Computed values

Compound & Space group & System & Method & Remark & Total magnetic moment per atom [μB/atom] & observed \\
\hline
CrFePtAu & No. 25 & - & rSCAN & - & 0.00 & - \\
Sn$_{2}$MnO$_{4}$ & No. 227 & - & PBE+U & - & 0.67 & - \\
Ag$_{2}$MnSnS$_{4}$ & No. 121 & - & DFT-LDA & - & 0.61 & - \\
Cr2OSCl2 & Pmm2 & - & rev-vdW-DF2 & - & 1.00 & - \\
CaNiC2O6 & R-3 & - & r²SCAN & - & 0.20 & - \\
Li$_{2}$MnFeO$_{4}$ & No. 3 & +0.75% uniaxial strain parallel to [010] & optB88-vdW & - & 0.00 & - \\
MgCoO$_{2}$ & No. 166 & under 4 GPa & GGA-PBEsol & - & 0.75 & - \\
Co$_{3}$PtNi$_{8}$ & No. 12 & - & r²SCAN & - & 1.01 & - \\
SrTlCr2F11 & I4/m & - & r²SCAN & - & 0.40 & - \\
Heusler MnCo$_{2}$Si & No. 225 & - & DFT-LDA & - & 1.25 & saturation moment per atom 1.27 μB (full-Heusler, bulk) \\
Fe$_{2}$CoAl & No. 123 & - & GGA-PBEsol & - & 1.37 & - \\
CdCuO$_{2}$ & No. 26 & - & GGA-PBEsol & - & 0.24 & - \\
HfVTi2O8 & Cmmm & - & GGA-PBEsol & - & 0.08 & - \\
MnCoPtNi & No. 47 & - & GGA-PBE & - & 1.39 & - \\
NaCr$_{2}$O$_{4}$ & No. 141 & lattice parameters set to NaMo$_{2}$O$_{4}$ values & MS2 & - & 0.00 & - \\
WFe & No. 65 & (001) in-plane biaxial strain of -1.2% & r²SCAN & - & 0.00 & - \\
Y$_{3}$NiAlS$_{7}$ & No. 173 & +2% equibiaxial strain in (0001), other strain components zero & GGA-PBE & not the ground state; doubtful & 0.02 & - \\
MnHgPb & No. 215 & - & GGA-PBE & - & 1.37 & - \\
NiAg & No. 187 & - & LDA (VWN) & doubtful & 0.09 & - \\
La$_{2}$Ru$_{3}$Fe$_{3}$Si$_{4}$ & No. 10 & -1.5% uniaxial strain parallel to [010] & GGA-PBE & - & 0.34 & - \\
BaSr$_{2}$Ru$_{3}$O$_{9}$ & No. 123 & - & GGA-PBE & - & 0.38 & - \\
BaFe$_{2}$Mn$_{2}$O$_{8}$ & No. 148 & - & r²SCAN & - & 0.00 & - \\
LaVO$_{3}$ & No. 62 & (001) in-plane biaxial strain of -1% & GGA-PBEsol & - & 0.40 & - \\
LaNdH$_{6}$ & No. 166 & (0001) in-plane biaxial strain of -0.75% & DFT-LDA & - & 0.39 & - \\
CoF2 & P42/mnm & - & GGA-PBEsol & - & 0.00 & - \\
V$_{2}$HF & No. 115 & - & GGA-PBE & - & 0.55 & - \\
Re$_{2}$CoSi & No. 216 & lattice parameters set to Mn$_{2}$CoSi values & GGA-PBE & - & 0.33 & - \\
La2RuCuSb4 & P-4m2 & -0.5% biaxial strain in the (100) plane & GGA-PBE & - & 0.04 & - \\
MoCoZn$_{2}$ & No. 123 & - & GGA-PBE & - & 0.43 & - \\
L10 NiFe & P4/mmm & +2% biaxial strain in the (001) plane & r²SCAN & - & 1.77 & unstrained Fe0.5Ni0.5 (alloy, Fm-3m): saturation moment per atom 1.69 μB (experimental value quoted from Swartzendruber et al.) \\
Pb$_{2}$TiTaO$_{6}$ & No. 123 & - & GGA-PBE & doubtful & 0.02 & - \\
ReSnS2Se2 & P3m1 & - & rev-vdW-DF2 & - & 0.15 & - \\